First-principles data

According to mBEEF, Ti3C2Ge (P63/mmc) has an electronic DOS in a window of about ±0.4 eV centered on the Fermi energy of 0.307 states/eV per atom.
At the HSE06 level, 4H-germanium (P63/mmc, hexagonal) (uniaxially strained by -0.8% along [11-20]) shows a V/N of 22.8 Å³ per atom. Measurements on unstrained Ge (Fd-3m) find a volume of 22.64 Å³/atom (298 K, diffraction).
At the EV93 level, K4PtP2S8 (P-1) shows a calculated bandgap of 2.34 eV.
According to r²SCAN, Ca2MnO3 (Immm, orthorhombic) has an electronic DOS in a window of about ±0.2 eV centered on the Fermi energy of 0.112 states/eV per atom, a spin polarization near the Fermi level of 6.30 % and a maximum spin magnetic moment on a single atom of 3.105 μB.
According to HSE06, HfZrO4 (HZO) (Pc, monoclinic) has a calculated bandgap of 5.40 eV.
At the HSE06 level, SrMg2InSn (I4mm, tetragonal) shows an electronic DOS in a window of about ±0.2 eV centered on the Fermi energy of 0.219 states/eV per atom, an arithmetic mean of the Voigt and Reuss shear moduli of 30.11 GPa, a Young's modulus E in the Hill approximation of 72.41 GPa, a C11 of 76.13 GPa, a C12 of 18.97 GPa and a C13 of 20.75 GPa.
At the r²SCAN level, Hf5In (P4/mmm, tetragonal) (at the lattice parameters of Nb5In) shows a product of resistivity and electron mean free path along the c direction of 25.69 10⁻¹⁶ Ω m².
According to HSE06, CsNaS (P-6m2, hexagonal) has a calculated bandgap of 2.86 eV.
At the SevenNet-l3i5 (machine-learned potential) level, Nb4V2C3 (P31m) (remark: without LO-TO splitting) shows an ω_max(Γ) of 619 cm^-1.
According to HSE06, SnGeSi2O8 (Cmm2, orthorhombic) has a calculated direct band gap of 4.388 eV.
According to r²SCAN, ScInSnAl (Pmmm, orthorhombic) (remark: without LO-TO splitting) has an ω_max(Γ) of 228 cm^-1.
At the SevenNet-l3i5 (machine-learned potential) level, NiCuGe (Amm2, orthorhombic) shows a V/N of 14.3 Å³ per atom.
According to PBEsol, Mo2RhNi (Pmmm, orthorhombic) (remark: without LO-TO splitting) has an ω_max(Γ) of 246 cm^-1.
At the HSE12s level, CaBeSi (F-43m, cubic) (remark: without LO-TO splitting) shows an ω_max(Γ) of 357 cm^-1.
At the r²SCAN level, Ge2Si3C3 (Pm) (remark: without LO-TO splitting) shows an ω_max(Γ) of 883 cm^-1.
According to PBEsol+DMFT, RuPt (Pmmn, orthorhombic) has a largest lasting magnetic moment of any d shell in the paramagnetic regime of 0.114 μB, a maximum equal-time d-shell moment of 1.601 μB and a quasiparticle mass enhancement 1/Z of 1.134.